First-principles data

rev-vdW-DF2 run on Mo4Se3Te5 (space group Cm) finished: CBM effective mass = 0.57 mₑ
HSE06+BSE run on fluorite-type SnO₂ finished: refractive index at λ = 589 nm from the Bethe–Salpeter equation = 2.404 [observed: SnO2 (P42/mnm): refractive index 2 (at 589 nm)]
DFT-r2SCAN run on Al₆N₃P₂As (space group Pmm2) finished: lattice parameter along the a axis = 3.056 Å, unit-cell edge length b = 4.744 Å, unit-cell edge length c = 10.28 Å, crystal density = 3.797 g/cm³, average distance from each atom to its closest neighbor = 2.132 Å, minimum first-shell distance around Al = 1.948 Å
DFT-PBEsol run on Co₆AlGa (space group P4/mmm), -0.75% (110) biaxial strain finished: V/N = 11 A^3/atom
HSE06+D3(BJ) run on TaCoS₂ (space group P2₁/c), pressurized to 6 GPa finished: total magnetic moment per atom = 0.3 μ_B/atom
DFT (LDA) run on γ-MoC (space group P-6m2), +1.8% shear strain between [0001] and [11-20] finished: mean density of states in a window of roughly ±0.2 eV centred on E_F = 0.210 states/eV per atom, average band velocity magnitude at E_F = 5.791 10⁵ m/s, elastic strain energy = 2.905 meV atom⁻¹, σ_shear = 5.142 GPa
HSE06+D3(BJ) run on ClI (space group P2₁/c) finished: theoretical VBM–CBM gap = 0.0 eV
DFT-HSE06 run on ZrSe (space group P6₃/mmc) (remark: doubtful: it includes the strain energy of another functional's geometry) finished: E_f = -1.5 eV per atom
DFT (LDA) run on MnTe (space group P6₃/mmc), under biaxial strain of +2% in the (0001) plane, other dimensions fixed finished: mean density of states in a window of roughly ±0.2 eV centred on E_F = 0.483 states/eV per atom, average band velocity magnitude at E_F = 2.815 10⁵ m/s, maximum spin magnetic moment on a single atom = 3.625 μB, elastic strain energy = 6.324 meV atom⁻¹, average in-plane stress (tensile positive) = 2.346 GPa [observed: unstrained MnTe (NiAs type, P63/mmc): ordered moment 5 μB (for Mn)]
WC run on Cd₂SSe (space group P4/mmm) finished: mean density of states in a window of roughly ±0.2 eV centred on E_F = 0.218 states/eV per atom, average band velocity magnitude at E_F = 3.186 10⁵ m/s
DFT-r2SCAN run on Ge₃ZnS₄ (space group R3̄m), same cell size and shape as Sn₃ZnS₄ finished: average distance from each atom to its closest neighbor = 2.795 Å, ⟨d_NN⟩ (Ge site, 6-fold coordination) = 2.850 Å
DFT-PBEsol run on W₂Hf₂C₃ (space group C2/m) finished: V/N = 13 A^3/atom
DFT-PBEsol run on Ti₄CoCu₈Al₃ (space group P4/mmm), -1.6% (001) biaxial strain finished: mean density of states in a window of roughly ±0.4 eV centred on E_F = 0.806 states/eV per atom, spin polarization around the Fermi energy = -13.01 %, maximum spin magnetic moment on a single atom = 1.323 μB, average in-plane stress (tensile positive) = -1.348 GPa
rev-vdW-DF2 run on MoO₃-II finished: V/N = 13 A^3/atom [observed: MoO3 (Pnma): volume 12.69 Å³/atom (diffraction)]
SCAN+rVV10 run on Pb₅CdSeTe₅ (space group P3m1), under biaxial strain of -2.4% in the (0001) plane, other dimensions fixed finished: theoretical VBM–CBM gap = 0.4 eV
DFT-r2SCAN run on Mo2P3 (space group C2/m) finished: E_f = -0.5 eV per atom
DFT (LDA) run on ZrSi2 (space group Cmcm), +2.25% uniaxial strain along [100] (remark: doubtful: the k-mesh, or the interpolation on it, may be too coarse) finished: mean density of states in a window of roughly ±0.2 eV centred on E_F = 0.280 states/eV per atom
DFT-PBEsol run on Cu₂HgPbSeTe₃ (space group Cm) finished: E_f = -0.1 eV per atom
DFT-PBEsol run on Pd2Sn3 (space group P63/mmc) finished: E_f = -0.5 eV per atom
DFT (LDA) run on Cd₂Y₃ (space group P4/mmm), pressurized to 6 GPa finished: theoretical VBM–CBM gap = 0.0 eV
r²SCAN+D3(BJ) run on HfCl₂ (space group Fmm2) finished: V/N = 21 A^3/atom
LDA (VWN) run on Co4Pt3 (space group I4/mmm) finished: total magnetic moment per atom = 1.1 μ_B/atom
SevenNet-0 (machine-learned potential) run on CoCu₂Al₄ (space group R3̄m) finished: compression modulus = 120 GPa
v2-sregTM run on infinite-layer SrNiO₂ finished: theoretical VBM–CBM gap = 0.0 eV